Simulation summary

NaBr (space group #136) by MS1 => V/N 35.9 Å³ per atom; vs expt.: NaBr (Fm-3m): volume 26.65 Å³/atom (305 K, diffraction)